First-principles data

1. tetragonal InLuN2 (space group #123): DFT (PBEsol) mean atomic volume 13.0 A^3/atom
2. Sn2GePb5 (space group Pmm2): PET-OMAD-S (machine-learned potential) min. optical phonon freq. at Γ (imag. as negative) 14.28 1/cm
3. orthorhombic Sn2NiCu5 (space group #38), -2% (010) biaxial strain: DFT (LDA) (remark: doubtful) strain energy 5.893 meV per atom
4. monoclinic ordered Hf0.5Zr0.25Ti0.25O2 (space group #8): DFT (PBEsol) mean atomic volume 13.3 A^3/atom
5. trigonal ordered Si0.5Ge0.5 (space group #156), uniaxially strained by -0.75% along [0001]: GFN1-xTB (tight binding) min. optical phonon freq. at Γ (imag. as negative) 38.29 1/cm
6. tetragonal SnTi2BaO6 (space group #123): DFT (PBEsol) min. optical phonon freq. at Γ (imag. as negative) -171.0 1/cm
7. hexagonal TaTiC2 (space group #186): DFT (PBE) calculated E_g 0.00 eV
8. orthorhombic ordered In0.5Ga0.5As0.5Sb0.5 (space group #25), at a pressure of 4.5 GPa: DFT (PBE) lattice constant a 4.239 angstrom, cell parameter along the b axis 4.277 angstrom, unit cell dimension c 6.058 angstrom, volumetric mass density 5.764 g/cm³, average nearest-neighbor distance ⟨d_NN⟩ 2.554 angstrom, minimum first-shell distance around Ga 2.498 angstrom
9. hexagonal Fe3Zr2Ge (space group #194): DFT (r2SCAN) (remark: doubtful) mean atomic volume 15.1 A^3/atom
10. hexagonal TaNb4C2N3 (space group #187): PET-OMat-S (machine-learned potential) mean atomic volume 11.3 A^3/atom
11. rhombohedral BiLiO3 (space group #148): DFT (PBE) formation energy from the elements -1.20 eV/atom
12. cubic BN (space group #216), at a pressure of 1.5 GPa: DFT (r2SCAN) lattice constant a 3.605 angstrom, volumetric mass density 3.518 g/cm³, average nearest-neighbor distance ⟨d_NN⟩ 1.561 angstrom, minimum first-shell distance around B 1.561 angstrom, longest B bond length in the first coordination shell 1.561 angstrom, change in cell volume -0.380 % [experiment: BN (cubic, F-43m) at ambient pressure: a = 3.616 Å (300 K), density = 3.49 g/cm³ (polycrystal, compact pressed at 2440 C, no residual graphitic BN, water immersion)]
13. orthorhombic MnY2BaO5 (space group #71), uniaxially strained by -0.8% along [100]: DFT (PBEsol) calculated E_g 0.00 eV
14. FeB2 (space group P6/mmm), -2.4% uniaxial strain along [0001]: DFT (PBEsol) mean lateral strain ε_lat 0.733 %
15. monoclinic ordered Si0.5Ge0.375Sn0.125 (space group #6): HSEsol calculated E_g 0.23 eV
16. CuSn3O4 (space group P4mm): rev-vdW-DF2 mean atomic volume 16.7 A^3/atom
17. trigonal PbGe5C2 (space group #156), at a pressure of 1.5 GPa: GFN1-xTB (tight binding) DOS within ~0.4 eV of E_F 0.174 states/eV per atom
18. Ni3Ag3Sn2 (space group Pmm2): MACE-MPA-0 (machine-learned potential) (remark: without LO-TO splitting) ω_max(Γ) 184 1/cm
19. rhombohedral SnCoS3 (space group #161), AFM, alternating (0001) planes: DFT (LDA) calculated E_g 0.00 eV
20. tetragonal ordered Sc0.5In0.5N (space group #123): DFT (PBEsol) (remark: doubtful) harmonic mean of the directional hole effective masses 0.521 m_e
21. tetragonal PbGeO2 (space group #99): LAK electron band mass 0.31 m_e
22. tetragonal ZnBa3P2O (space group #123): DFT (PBE) (remark: without LO-TO splitting) ω_max(Γ) 414 1/cm
23. monoclinic InTe (space group #12): PBE+D3(BJ) compression modulus 31 GPa [experiment: InTe (I4/mcm): bulk modulus = 28.7 GPa (high-pressure diffraction)]
24. tetragonal YOI (space group #129): HSE06@PBE calculated E_g 4.45 eV